At the r²SCAN+U level, NaCoF4 (Fdd2) shows a largest site-resolved magnetic moment of 3.07 μ_B, a J_s of 0.00 T and an energy of the lowest non-ferromagnetic order relative to the ferromagnetic state of -40.2 meV per magnetic atom.

According to r²SCAN+rVV10, ScCo2P (Fm-3m) has a largest site-resolved magnetic moment of 1.20 μ_B, a J_s of 0.48 T, an abs((N_↑ − N_↓)/(N_↑ + N_↓)) at E_F of 100 % and an energy of the lowest non-ferromagnetic order relative to the ferromagnetic state of 169.5 meV per magnetic atom.

According to r²SCAN+rVV10, RbMn2HTe2 (P4/mmm) has a largest site-resolved magnetic moment of 3.82 μ_B, a J_s of 0.00 T and an energy of the lowest non-ferromagnetic order relative to the ferromagnetic state of -294.1 meV per magnetic atom.

Experiment gives BaLa2MnS5 (I4/mcm) an ordered moment of 4.21 μB (for Mn, 7 K, powder neutron diffraction). According to PBE, BaLa₂MnS₅ (I4/mcm, no. 140) has a largest site-resolved magnetic moment of 3.73 μ_B, a J_s of 0.00 T and an energy of the lowest non-ferromagnetic order relative to the ferromagnetic state of -49 meV per magnetic atom.

At the r²SCAN+rVV10 level, Sr2MnOsO6 (I4/m) shows a largest site-resolved magnetic moment of 3.11 μ_B, a J_s of 0.00 T, an abs((N_↑ − N_↓)/(N_↑ + N_↓)) at E_F of 0.0 % and an energy of the lowest non-ferromagnetic order relative to the ferromagnetic state of -162 meV per magnetic atom.

At the PBE level, CsNi₃S₄ (P6/mmm, no. 191) shows a largest site-resolved magnetic moment of 0.23 μ_B, a J_s of 0.06 T, an abs((N_↑ − N_↓)/(N_↑ + N_↓)) at E_F of 87 % and an energy of the lowest non-ferromagnetic order relative to the ferromagnetic state of 0.0 meV per magnetic atom.

According to PBE+U, BaSrCo2O5 (P4/mbm) has a largest site-resolved magnetic moment of 2.59 μ_B, a J_s of 0.00 T and an energy of the lowest non-ferromagnetic order relative to the ferromagnetic state of -294 meV per magnetic atom.

According to r2SCAN, K2CuF4 (Cmce) (remark: the magnetic order is undecided) has a largest site-resolved magnetic moment of 0.76 μ_B, a J_s of 0.11 T and an energy of the lowest non-ferromagnetic order relative to the ferromagnetic state of 0.0 meV per magnetic atom.

At the r2SCAN level, Ac₂Cu₂O₅ (Pmmm, no. 47) shows a largest site-resolved magnetic moment of 0.50 μ_B, a J_s of 0.00 T and an energy of the lowest non-ferromagnetic order relative to the ferromagnetic state of -50 meV per magnetic atom.

According to r2SCAN, WC-type TaC (P-6m2) has a largest site-resolved magnetic moment of 0.26 μ_B, a J_s of 0.33 T, an abs((N_↑ − N_↓)/(N_↑ + N_↓)) at E_F of 10 % and an energy of the lowest non-ferromagnetic order relative to the ferromagnetic state of 31.7 meV per magnetic atom.

At the r²SCAN+rVV10 level, Pu(OH)3 (P63) (remark: the magnetic order is undecided) shows a largest site-resolved magnetic moment of 4.51 μ_B, a J_s of 0.89 T and an energy of the lowest non-ferromagnetic order relative to the ferromagnetic state of 0.0 meV per magnetic atom.

According to r2SCAN, LiCuFe4O8 (R3m) has a largest site-resolved magnetic moment of 3.60 μ_B, a J_s of 0.66 T, an abs((N_↑ − N_↓)/(N_↑ + N_↓)) at E_F of 100 % and an energy of the lowest non-ferromagnetic order relative to the ferromagnetic state of -220 meV per magnetic atom.

At the r²SCAN+U level, Fe₃V₂WO₁₂ (Cc, no. 9) shows a largest site-resolved magnetic moment of 3.92 μ_B, a J_s of 0.00 T and an energy of the lowest non-ferromagnetic order relative to the ferromagnetic state of -87 meV per magnetic atom.

According to r2SCAN, Fe₅Co₇Si₈ (P1̄, no. 2) has a largest site-resolved magnetic moment of 2.94 μ_B, a J_s of 0.83 T, an abs((N_↑ − N_↓)/(N_↑ + N_↓)) at E_F of 98 % and an energy of the lowest non-ferromagnetic order relative to the ferromagnetic state of 70 meV per magnetic atom.

At the r²SCAN+rVV10 level, KVOF₃ (Aea2, no. 41) shows a largest site-resolved magnetic moment of 0.72 μ_B, a J_s of 0.00 T and an energy of the lowest non-ferromagnetic order relative to the ferromagnetic state of -9 meV per magnetic atom.

At the r²SCAN+U level, V₂MoO₆ (P2₁/c, no. 14) shows a largest site-resolved magnetic moment of 1.03 μ_B, a J_s of 0.50 T and an energy of the lowest non-ferromagnetic order relative to the ferromagnetic state of 11 meV per magnetic atom.

At the PBE level, cadmium manganite (I4₁/a, no. 88) shows a largest site-resolved magnetic moment of 3.11 μ_B, a J_s of 0.00 T and an energy of the lowest non-ferromagnetic order relative to the ferromagnetic state of -40.6 meV per magnetic atom.

According to r²SCAN+U, KNiAuF₆ (I4̄m2, no. 119) has a largest site-resolved magnetic moment of 1.63 μ_B, a J_s of 0.00 T and an energy of the lowest non-ferromagnetic order relative to the ferromagnetic state of -31 meV per magnetic atom.

According to r2SCAN, Li₂Ba₄Bi₃ (I4/mmm, no. 139) has a largest site-resolved magnetic moment of 0.07 μ_B, a J_s of 0.01 T and an abs((N_↑ − N_↓)/(N_↑ + N_↓)) at E_F of 3 %.

According to r2SCAN, cubic UNi₂Sn has a largest site-resolved magnetic moment of 1.92 μ_B, a J_s of 0.00 T, an abs((N_↑ − N_↓)/(N_↑ + N_↓)) at E_F of 0.0 % and an energy of the lowest non-ferromagnetic order relative to the ferromagnetic state of -44 meV per magnetic atom.

At the r²SCAN+U level, RbLiMnI₄ (I4̄, no. 82) shows a largest site-resolved magnetic moment of 4.54 μ_B, a J_s of 0.00 T and an energy of the lowest non-ferromagnetic order relative to the ferromagnetic state of -1 meV per magnetic atom.

According to r²SCAN+rVV10, CsCrBr3 (C2/c) has a largest site-resolved magnetic moment of 3.51 μ_B, a J_s of 0.00 T and an energy of the lowest non-ferromagnetic order relative to the ferromagnetic state of -36 meV per magnetic atom.

At the r2SCAN level, NaCa₂Co₃O₉ (P3̄c1, no. 165) (remark: the magnetic order is undecided) shows a largest site-resolved magnetic moment of 2.13 μ_B, a J_s of 0.64 T and an abs((N_↑ − N_↓)/(N_↑ + N_↓)) at E_F of 72 %.

According to r²SCAN+rVV10, Ag₃FeCl₆ (P3̄1c, no. 163) has a largest site-resolved magnetic moment of 3.91 μ_B, a J_s of 0.00 T and an energy of the lowest non-ferromagnetic order relative to the ferromagnetic state of -20 meV per magnetic atom.